Computed values

CuSn4 (space group Ccce), (110) surface, 8.3 Å film by DFT-PBEsol → WF 4.1 eV
alpha-Sr2VO4, (001) face, t_film = 18.9 Å by DFT-PBEsol (remark: doubtful) → WF 1.8 eV
hexagonal CuGa2SiN4 (space group P-6m2, hexagonal), (11-20) face, t_film = 8.0 Å by DFT-PBE → WF 5.1 eV
LiMg2 (space group P-3m1), (10-10) surface, 5.5 Å film by DFT-PBEsol → WF 3.6 eV
CrB-type VB, (001) face, t_film = 7.4 Å by DFT-PBEsol → WF 4.1 eV
B2 AuZn (space group Pm-3m, cubic), (110) face, t_film = 13.5 Å by DFT-r2SCAN → WF 4.9 eV
bcc Fe (space group Im-3m, cubic), (111) face, t_film = 8.9 Å by AM05 → WF 3.5 eV; vs lab value: work function = 4.81 eV ((111) face)
Ti, (0001) surface slab, thickness ≈ 12 Å, Zr substituted for the outermost Ti by DFT-PBE → WF 2.9 eV
orthorhombic ordered Hf0.5Ti0.5N (space group Pmmn, orthorhombic), (001) face, t_film = 15.8 Å by DFT (LDA) → WF 3.2 eV
BaIn4, (100) surface slab, thickness ≈ 7 Å, Mg substituted for the outermost In by DFT-PBE → WF 3.4 eV
MnP-type WP (space group Pnma, orthorhombic), (100) face, t_film = 11.4 Å by vdW-DF-C09 → WF 5.0 eV
AlCu (space group C2/m), (100) surface, 4.3 Å film by DFT-PBE → WF 4.4 eV
ScAuGe (space group P63mc), (11-20) surface, 6.5 Å film by WC → WF 4.3 eV
tetragonal WSi2 (space group I4/mmm), (110) surface, 9.1 Å film by DFT-PBE → WF 4.3 eV; vs lab value: WSi2 (I4/mmm): work function = 4.62 eV
WTe2, free-standing 2D crystal by DFT-PBE → WF 4.3 eV
orthorhombic Zr3WRu2Si3 (space group Amm2, orthorhombic), (010) face, t_film = 5.9 Å by BLYP → WF 3.2 eV